Calculated properties

PET-OMAD-S (machine-learned potential) gives HfTiV2Ge2 (hafnium titanium vanadium germanide) (Cmcm) a Voigt–Reuss–Hill shear modulus of 61.38 GPa, a VRH-averaged elastic modulus E of 162.3 GPa, an ω_max(Γ) of the simulation cell of 310.5 cm-1, an energy relative to the I4mm ordering of 2.939 meV per atom, a Poisson's ratio (Hill) of 0.322 and a polycrystalline longitudinal elastic wave velocity v_l of 5.250 km/s.
r2SCAN meta-GGA predicts that Cs2ScRuO6 (cesium scandium ruthenium oxide) (Fm-3m) has a volume of 14 Å³/atom.
r2SCAN meta-GGA predicts that LiYbAg2Sb2 (P-3m1) (-3% biaxial strain in the (0001) plane) has a ⟨σ_∥⟩ (tension positive) of -3.737 GPa.
PET-OMat-S (machine-learned potential) gives the Nb-Rh-Al compound NbRh4Al (F-43m) a volume of 16 Å³/atom.
PBEsol+DMFT gives the Mn-Ru-Rh-Ga compound MnRuRhGa (R3m) a highest long-lived on-site d-electron moment in the paramagnetic (PM) phase of 3.355 μ_B and a maximum short-time (τ = 0) d-shell moment of 3.571 μ_B.
MS-PBEl predicts that SrLaPt2P2 (strontium lanthanum platinum phosphide) (P-3m1) (biaxially strained by -1% in the (0001) plane) has a volume of 21 Å³/atom.
DFT-LDA gives AgCrF5 (silver chromium fluoride) (Immm) (spin polarization neglected) (remark: doubtful: the average over energy may be far from the value at the Fermi level itself, and can even change the other way) a density of states within about 0.4 eV of the Fermi energy of 1.018 states/eV per atom.
MS1 gives tristrontium aluminate (R-3c) (remark: doubtful) a hole effective mass m_h* harmonically averaged over directions of 2.324 mₑ.
DFT (PBEsol) predicts that the Nb-Ru compound Nb2Ru (P-3m1) has a volume of 16 Å³/atom.
DFT (PBEsol) predicts that Bi1 P2 Y3 (P-3m1) (P = 2 GPa) has a volume of 24 Å³/atom.
r2SCAN meta-GGA gives tantalum dioxide (Fmm2) a calculated VBM–CBM gap of 0.0 eV. Experiment gives TaO2 (P42/mnm) a band gap of 0.3 eV (film, spectroscopic ellipsometry).
DFT (PBEsol) predicts that KRb3I4 (potassium rubidium iodide) (Cmmm) has a Voigt–Reuss–Hill shear modulus of 5.44 GPa, a VRH-averaged elastic modulus E of 14.08 GPa, a Poisson's ratio (Hill) of 0.293, a polycrystalline longitudinal elastic wave velocity v_l of 2.295 km/s and an isotropic aggregate V_S of 1.242 km/s.
r2SCAN meta-GGA predicts that RbTlHg2Sb2 (rubidium thallium mercury antimonide) (P-3m1) has an elastic constant C44 of 11.56 GPa, a Poisson's ratio (Hill) of 0.288, a polycrystalline longitudinal elastic wave velocity v_l of 2.403 km/s, an isotropic aggregate V_S of 1.311 km/s and a Debye temperature from elastic constants of 133.3 K.
DFT-LDA gives CdSnBe2Te4 (C2) an E_f of -0.2 eV atom⁻¹.
r2SCAN meta-GGA gives chalcopyrite-type CuPN2 (+2.4% biaxial (001) strain at constant perpendicular cell length) a median photon energy of the optical transitions of 8.144 eV, a strain energy per atom of 14.14 meV per atom and a ⟨σ_∥⟩ (tension positive) of 9.921 GPa.
MACE-MPA-0 (machine-learned potential) predicts that Cu2 Hg1 O4 Si1 (Pmn21) (uniaxial strain ε = -1.5% along [010]) has a strain energy per atom of 0.460 meV per atom and an axial stress under uniaxial loading (tensile positive) of -0.804 GPa.
DFT (PBEsol) predicts that the Ti-Fe-Zn compound Ti5FeZn4 (P4/mmm) has a volume of 14 Å³/atom.
DFT-LDA gives C30H18 (P21/c) (P = 2 GPa) a hole effective mass m_h* harmonically averaged over directions of 1.064 mₑ.
r²SCAN+rVV10 predicts that Sr2ZrTiO6 (strontium zirconium titanium oxide) (P21/c) has a calculated lowest direct band-gap energy E_dir of 3.112 eV.
r2SCAN meta-GGA predicts that Ba1 Bi4 Ca1 Sr2 Zn2 (Cm) (biaxially strained by +3% in the (001) plane) has a volume of 35 Å³/atom.
DFT-LDA gives C1 O1 Se1 (R3m) (using the COS cell parameters) a bulk elastic modulus of 23 GPa.
HLE17 predicts that C6H7FO3 (P1) has a calculated VBM–CBM gap of 6.3 eV.
DFT (PBEsol) gives Ge2 N8 Si3 Sn1 (Pm) a volume of 12 Å³/atom.
DFT (PBEsol) gives Y2Bi4O9 (yttrium bismuth oxide) (C2/m) a conduction-band effective mass of 1.24 mₑ.